[PBEsol] Ti6Ru2CoNiCu2 [I4mm]: K_0 = 183 GPa
[HSE06] PbSn3S4 [Cmmm]: V/N = 25.1 Å^3/atom
[DD-r2SCANH] GaS [Fmm2]: calculated bandgap energy = 2.93 eV; vs observed: GaS (beta, hexagonal layered, P63/mmc): band gap = 2.62 eV (single crystal, 10 K, optical transmission)
[r2SCAN] Ca4Sc6O13 [I-43m]: enthalpy of formation = -3.39 eV/atom
[PET-MAD-S 1.6 (machine-learned potential)] Zn4Se3Te [Cm]: enthalpy of formation = -0.78 eV/atom
[SOGGA] ScInAl2N4 [R-3m]: V/N = 10.0 Å^3/atom
[LDA (VWN)] MgGa₂ [R3̄m]: N(E) within ~0.2 eV of E_F = 0.471 states/eV per atom, average Fermi velocity = 9.138 10⁵ m/s
[HISS] Mo₂Ag₂Cu [I4mm], under uniaxial strain of +2.4% in the [001] direction: calculated bandgap energy = 0.00 eV
[PBEsol+SOC] BaLaFeO4 [I4mm] (remark: doubtful: the result may owe much to the strain of another method's geometry): N(E) within ~0.2 eV of E_F = 0.471 states/eV per atom, largest on-site spin moment = 3.200 Bohr magnetons
[WC] NiAl₇ [C2/m]: N(E) within ~0.2 eV of E_F = 0.376 states/eV per atom
[PET-OMAD-S (machine-learned potential)] AgCu [Pmma]: V/N = 14.0 Å^3/atom
[HSE06] Y2HfP3 [P-3m1]: C33 = 191.6 GPa, C44 = 96.12 GPa, VRH Poisson's ratio = 0.215, polycrystalline longitudinal sound velocity = 5.964 km s⁻¹, transverse elastic wave velocity in the polycrystal = 3.595 km s⁻¹, Debye temperature from elastic constants = 430.6 K
[PBEsol] Rb2O [P63/mmc]: enthalpy of formation = -0.97 eV/atom; vs observed: Rb2O (antifluorite, Fm-3m): formation enthalpy = -1.14 eV/atom (298 K)
[r2SCAN] CaCoSn [P4/nmm]: V/N = 23.2 Å^3/atom
[PBEsol] SnGe₇Si₄ [P3m1]: G_VRH = 44.98 GPa, E_Hill = 111.6 GPa, C11 = 133.9 GPa, C12 = 44.43 GPa, C13 = 31.53 GPa, C33 = 162.8 GPa
[BLYP] ordered Mg₀.₂Zn₀.₈S₀.₆Te₀.₄ [Imm2], under uniaxial strain of +1% in the [100] direction: calculated lowest direct band-gap energy E_dir = 1.220 eV